Task: estimate the DFT-PBEsol result for stishovite (silicon dioxide) (space group #136).
Answer: volume 8.0 Å3/atom
As measured, it has a volume of 7.77 Å³/atom (diffraction).

Task: estimate the MACE-MPA-0 (machine-learned potential) result for C49 hafnium digermanide.
Answer: volume 17.8 Å3/atom
In experiments on it, the volume is 18.03 Å³/atom (diffraction).

Task: estimate the MS-PBEl result for cubic potassium silver zirconium sulfide KAg$_{3}$ZrS$_{4}$ (space group #215).
Answer: volume 28.0 Å3/atom

Task: estimate the mBEEF result for monoclinic SnPbSi$_{4}$Ge$_{6}$ (space group #5).
Answer: volume 23.5 Å3/atom